DFT results

Task: estimate the DFT-HSE06 result for OsS2 (Pnnm).
Answer: calculated minimum direct band gap 1.13 eV and calculated energy gap including spin-orbit interaction 0.65 eV
In the lab, OsS2 (Pa-3) shows an optical gap of 2.0 eV (298 K).

Task: estimate the DFT-r2SCAN result for MnNb4S8 (P63/mmc).
Answer: max. atomic moment 4.08 μ_B, net magnetization 0.18 T, Fermi-level spin polarization magnitude 31 % and FM stabilisation energy against the most favourable competing order 18 meV per magnetic atom
Experiment gives it a net moment of 0.323 μB/atom (at 2 K, by magnetometry, on a single crystal). Experiment gives Mn0.25NbS2 (alloy) an ordered moment of 3.4 μB (for Mn, 4.2 K).